Simulation summary

crystal  space group  functional  result  experiment
Tc8N  P-3m1  r2SCAN  real part of the dielectric function at 633 nm 6.5; imaginary part of the dielectric function at 633 nm 34  -
MnLuRbTe3  Cmcm  r²SCAN+rVV10  average Bader charge of Rb 0.80 e; average Bader charge of Lu 1.81 e; average Bader charge of Mn 0.88 e; average Bader charge of Te -1.16 e  -
Ni4MgSi6  I-42m  r2SCAN  formation energy from the elements -0.2 eV per atom  -
NiSeO4  Pmn21  r²SCAN+U  V/N 11 Å3/atom  NiSeO4 (Cmcm): volume 11.58 Å³/atom (diffraction)
Sn2Cu2Sr  I4/mmm  r2SCAN  V/N 22 Å3/atom  -
Sc3CuIn2  P4/mmm  r2SCAN  electronic DOS at the Fermi energy 0.55 per eV per atom  -
SnRbCs2Sb2  Ibam  r²SCAN+rVV10  average Bader volume of Cs 45.6 Å³; average Bader volume of Rb 30.1 Å³; average Bader volume of Sn 30.1 Å³; average Bader volume of Sb 56.8 Å³  -
NaVCl4  C2/c  r²SCAN+U+rVV10  net magnetic moment μ 0.3 Bohr magnetons per atom  -